Computed values

crystal  space group  case  theory  remark  result  experiment
Ba$_3$Ag$_3$AuIn$_2$  Cm  -  MVS  -  mean density of states in a window of roughly ±0.2 eV centred on E$_F$ 0.657 states/eV per atom  -
alpha-tungsten monoboride  I4$_1$/amd  +0.5% biaxial strain in the (110) plane  MS1  -  mean density of states in a window of roughly ±0.2 eV centred on E$_F$ 0.295 states/eV per atom  -
Pt$_3$AgIn$_2$  P4/mmm  -  GGA-PBEsol  -  mean density of states in a window of roughly ±0.2 eV centred on E$_F$ 0.393 states/eV per atom; Hill shear modulus 35.94 GPa; aggregate Young's modulus Y (VRH) 100.8 GPa; C11 193.8 GPa; C12 157.7 GPa; C13 162.2 GPa  -
In$_2$Cu$_2$Sn$_3$  I4/mmm  on the lattice of In2Au2Sn3  GGA-PBEsol  -  mean density of states in a window of roughly ±0.2 eV centred on E$_F$ 0.417 states/eV per atom  -
Sc$_3$RuIr$_2$Al$_3$  P-62m  -3.6% uniaxial strain along [0001], other dimensions held  BLYP  -  mean density of states in a window of roughly ±0.2 eV centred on E$_F$ 0.779 states/eV per atom  -
La$_2$Ru$_2$SnSi  P4mm  -  HSE12s+SOC  -  mean density of states in a window of roughly ±0.2 eV centred on E$_F$ 0.729 states/eV per atom  -
RbMnAs  P4/nmm  -  rev-vdW-DF2  doubtful: this method may have relaxed the cell to another structure than the given one  mean density of states in a window of roughly ±0.2 eV centred on E$_F$ 0.430 states/eV per atom; maximum local spin moment 3.279 Bohr magnetons; magnetocrystalline anisotropy energy (positive for an easy axis) 0.092 meV/atom; uniaxial magnetocrystalline anisotropy constant K$_u$ (positive for easy axis) 0.483 MJ/m³; m$_L$ (most magnetic element) 0.023 Bohr magnetons  ordered moment = 4.05 μB (for Mn, at 10.6 K, by neutron diffraction)
Mn$_5$Co  P-62m  +4.5% shear strain between [0001] and [11-20]  WC  -  mean density of states in a window of roughly ±0.2 eV centred on E$_F$ 1.275 states/eV per atom  -
MgGa$_6$Al  P4/mmm  at 2.5 GPa  HSE  doubtful: the k-mesh, or the interpolation on it, may be too coarse  mean density of states in a window of roughly ±0.2 eV centred on E$_F$ 0.313 states/eV per atom  -
NiRu$_6$Al  P4/mmm  on the lattice of NiCu6Al  r²SCAN+rVV10  -  mean density of states in a window of roughly ±0.2 eV centred on E$_F$ 1.027 states/eV per atom  -
V$_2$Pt$_3$Zn  P4/mmm  +0.8% biaxial strain in the (110) plane  GGA-PBEsol  -  mean density of states in a window of roughly ±0.2 eV centred on E$_F$ 0.586 states/eV per atom; strain energy 1.391 meV/atom; mean in-plane normal stress in the tension-positive convention 2.520 GPa  -
Zr$_3$B$_2$  P4/mbm  -  GGA-PBEsol  -  mean density of states in a window of roughly ±0.2 eV centred on E$_F$ 1.004 states/eV per atom; Hill shear modulus 80.48 GPa; aggregate Young's modulus Y (VRH) 205.9 GPa; C11 270.0 GPa; C12 94.52 GPa; C13 110.8 GPa  -
Y$_4$TiP$_5$  I4/m  -  HSE  -  mean density of states in a window of roughly ±0.2 eV centred on E$_F$ 0.206 states/eV per atom  -
HfZr$_2$CoNi$_2$Al$_3$  Amm2  +1% biaxial strain in the (001) plane  r²SCAN  -  mean density of states in a window of roughly ±0.2 eV centred on E$_F$ 0.633 states/eV per atom; strain energy 2.269 meV/atom; mean in-plane normal stress in the tension-positive convention 2.291 GPa  -
CuGeBi$_2$  I-42d  -  HSE  -  mean density of states in a window of roughly ±0.2 eV centred on E$_F$ 0.403 states/eV per atom  -
SbAl$_4$N$_2$As$_3$  I-4m2  -  HSE  doubtful  mean density of states in a window of roughly ±0.2 eV centred on E$_F$ 0.248 states/eV per atom  -
HfTe2  P63/mmc  -  HSE06+D3(BJ)  -  mean density of states in a window of roughly ±0.2 eV centred on E$_F$ 0.142 states/eV per atom  -
AlCo$_2$Cu$_5$  C2/m  -  r²SCAN  -  mean density of states in a window of roughly ±0.2 eV centred on E$_F$ 0.389 states/eV per atom; spin polarization ratio near the Fermi energy -23.44 %; maximum local spin moment 1.690 Bohr magnetons  -
Hf$_3$Sn  Cmcm  -  LAK  -  mean density of states in a window of roughly ±0.2 eV centred on E$_F$ 0.650 states/eV per atom  -
Ca2Al3Ga5  Amm2  -  r²SCAN+SOC  -  mean density of states in a window of roughly ±0.2 eV centred on E$_F$ 0.217 states/eV per atom; energy relative to the C222 ordering 65.97 meV/atom  -
cubic SrVO$_3$  -  -  GGA-PBEsol  -  mean density of states in a window of roughly ±0.2 eV centred on E$_F$ 0.317 states/eV per atom; spin polarization ratio near the Fermi energy 10.30 %  -
CsCl-type PdAl  -  -  rev-vdW-DF2  -  mean density of states in a window of roughly ±0.2 eV centred on E$_F$ 0.317 states/eV per atom; average Fermi velocity 10.53 10⁵ m/s  -
Ta$_2$W$_3$  I4/mmm  -  mBEEF  -  mean density of states in a window of roughly ±0.2 eV centred on E$_F$ 0.467 states/eV per atom  -
MnAu6Ag2  C2/m  -  r²SCAN+rVV10  -  mean density of states in a window of roughly ±0.2 eV centred on E$_F$ 0.271 states/eV per atom; spin polarization ratio near the Fermi energy 3.77 %; maximum local spin moment 4.407 Bohr magnetons  -